{"compound": "ordered Sn0.5Ge0.25Si0.25", "space_group": "#156", "method": "r2SCAN", "volume [Å³/atom]": 27.9}
{"compound": "ordered Sn0.5Ge0.25Si0.25O2", "space_group": "#35", "method": "PBEsol", "remark": "without LO-TO splitting", "highest zone-center phonon frequency [cm-1]": 811}
{"compound": "Pb2CdSeS2", "space_group": "#15", "method": "SevenNet-0 (machine-learned potential)", "volume [Å³/atom]": 26.0}
{"compound": "TaMnRh2", "space_group": "#123", "method": "HSEsol", "remark": "doubtful: it relaxed to a cell whose proportions differ from the given one's by over 8%", "theoretical band gap [eV]": 0.00}
{"compound": "Y2ZnIn", "space_group": "#225", "system": "(110) in-plane biaxial strain of +1.5%, no out-of-plane cell relaxation", "method": "vdW-DF-cx", "density of states within about 0.2 eV of the Fermi level [states/eV per atom]": 0.758, "mean Fermi velocity [10⁵ m/s]": 3.182}
{"compound": "Sr3Ca3Co2CuAl3", "space_group": "#8", "method": "PBEsol", "volume [Å³/atom]": 29.0}
{"compound": "WV", "space_group": "#227", "method": "LDA", "density of states within about 0.2 eV of the Fermi level [states/eV per atom]": 0.822}
{"compound": "Cu2CdGeSSe3", "space_group": "#8", "system": "at 4 GPa", "method": "PET-MAD-S 1.6 (machine-learned potential)", "volume [Å³/atom]": 21.0}
{"compound": "ceria (CeO2)", "system": "+0.75% axial strain in the [001] direction", "experiment": "unstrained CeO2 (fluorite, Fm-3m): smallest direct gap = 3.37 eV (powder, diffuse reflectance)", "method": "PBEsol", "theoretical smallest direct gap [eV]": 2.035}
{"compound": "PdPtSi", "space_group": "#216", "method": "HSE06", "density of states within about 0.2 eV of the Fermi level [states/eV per atom]": 0.361, "mean Fermi velocity [10⁵ m/s]": 7.898}
{"compound": "NaAu3TiS4", "space_group": "#215", "method": "PET-MAD-S 1.6 (machine-learned potential)", "formation energy [eV/atom]": -0.69}
{"compound": "CoCuPd8", "space_group": "#65", "system": "at 3 GPa", "method": "r2SCAN", "lowest optical phonon at the zone centre (negative if imaginary) [cm⁻¹]": 88.06}
{"compound": "RhIr", "space_group": "#164", "method": "rSCAN", "density of states within about 0.2 eV of the Fermi level [states/eV per atom]": 1.403, "mean Fermi velocity [10⁵ m/s]": 4.397}
{"compound": "ordered Sn0.5Si0.5C", "space_group": "#8", "method": "HSE06", "remark": "doubtful", "theoretical band gap [eV]": 0.63}
{"compound": "BaAlGaSe4", "space_group": "#40", "system": "+1.5% axial strain in the [001] direction", "method": "PET-OMat-S+D3(BJ) (machine-learned potential)", "volume [Å³/atom]": 28.7}
{"compound": "Rb2VCl3F", "space_group": "#71", "method": "MACE-MPA-0 (machine-learned potential)", "remark": "not the ground state", "volume [Å³/atom]": 26.6}